When trigonal NiAg4Al5 (space group P3m1, trigonal) is calculated with EAM (force field) (remark: doubtful: it relaxed to a cell whose proportions differ from the given one's by over 8%), the average volume per atom is 16.3 Å^3/atom.
When Hf2FeCu3Al2 (space group P3m1) is calculated with HISS, the N(E) within ~0.2 eV of EF is 0.631 states/eV per atom.
We ran PBEsol on γ-brass Cu9In4 (at 5 GPa) (remark: without LO-TO splitting) and found that its highest phonon wavenumber at q = 0 (without LO–TO splitting) is 252 1/cm.
When Co5Pt6 (space group Immm) is calculated with PBEsol, the net spin moment is 1.04 Bohr magnetons per atom.
When AgCNS (space group C2/c) (-1.5% uniaxial strain along [100]) is calculated with N12-SX, the computed energy gap is 3.44 eV. In the lab, AgCNS (C2/c) shows a band gap of 3.4 eV (powder, nanostructure, diffuse reflectance).
We ran r²SCAN on Cs3TcO4 (space group I-42m) and found that its computed energy gap is 1.19 eV.
When rhombohedral PuB2C (space group R-3m, rhombohedral) is calculated with PBEsol, the N(E) within ~0.4 eV of EF is 1.298 states/eV per atom, the spin polarization near the Fermi level is 80.66 % and the largest single-site spin moment (m_max) is 4.266 μB.
When hexagonal ZnTe (zinc telluride) (space group P6_422, hexagonal) ((11-20) biaxial strain, ε = -3.6%) is calculated with PBEsol, the computed energy gap is 0.32 eV. Experimentally, unstrained ZnTe (F-43m) has a band gap of 2.3 eV (bulk).
When cubic AgTi7 (space group Fm-3m, cubic) is calculated with vdW-DF, the N(E) within ~0.2 eV of EF is 1.956 states/eV per atom.
When monoclinic C8H7AsO2 (space group P2_1, monoclinic) is calculated with r²SCAN (remark: doubtful: it includes the strain energy of another functional's geometry), the ΔHf is -0.14 eV per atom.
We ran MACE-MPA-0 (machine-learned potential) on tetragonal Mn4CoPd15 (space group P4/mmm, tetragonal) and found that its Hill-averaged shear modulus GH is 58.28 GPa, its modulus of elasticity (Hill average) is 154.1 GPa, its second-order elastic constant C11 is 188.9 GPa, its second-order elastic constant C12 is 122.5 GPa, its second-order elastic constant C13 is 121.4 GPa and its second-order elastic constant C33 is 187.8 GPa.
When monoclinic ordered Cs0.5K0.5IO3 (space group Pm, monoclinic) is calculated with r²SCAN, the average volume per atom is 19.1 Å^3/atom.